Calculated properties

crystal  symmetry  system  method  remark  volume [Å³ per atom]  observed
C₅H₁₂N₂S  P2₁/c  external pressure of 2 GPa  rVV10  doubtful: the cell isn't fully relaxed  7.8  C5H12N2S (P21/c) at ambient pressure: volume 9.82 Å³/atom (293 K, diffraction)
Ba₂MgF₆  I4/mmm  -  PBEsol  -  14.5  -
C₆H₆In₂F₂Se₄  P1̄  external pressure of 1 GPa  HSE06+D3  -  15.9  -
ordered BaSi₀.₅Ge₀.₅Te₃  P1̄  ordered P1̄ structure with 100% unlike-atom pairs  SevenNet-l3i5 (machine-learned potential)  -  39.4  -